compound; symmetry; case; theory; remark; result; expt.
Sr2AlTaO6 (strontium aluminum tantalate); C2/m, no. 12; +1.5% strain applied along the [010] axis; DFT-PBE; -; "energy difference ΔE with respect to the unstrained lattice 2.388 meV atom⁻¹; tension-positive uniaxial stress 4.113 GPa"; -
MgZn4CoO6; P3m1, no. 156; -; MACE-MPA-0 (machine-learned potential); "not the ground state; without LO-TO splitting"; ω_max(Γ) 525 cm⁻¹; -
MgScAlO4; R3m; -; rigid-ion Morse (force field); -; V/N 10.8 Å³ per atom; -
L12 Fe3Ge; -; -1.5% strain applied along the [110] axis; DFT (r2SCAN); -; "density of states N(E) averaged over approximately EF ± 0.2 eV 0.399 states/eV per atom; average Fermi velocity 5.230 10⁵ m/s; spin polarisation near the Fermi level 6.41 %; maximum atom-resolved spin moment 2.702 μ_B"; unstrained Fe3Ge (Pm-3m): ordered moment = 2.2 μB (for Fe, by magnetisation measurements)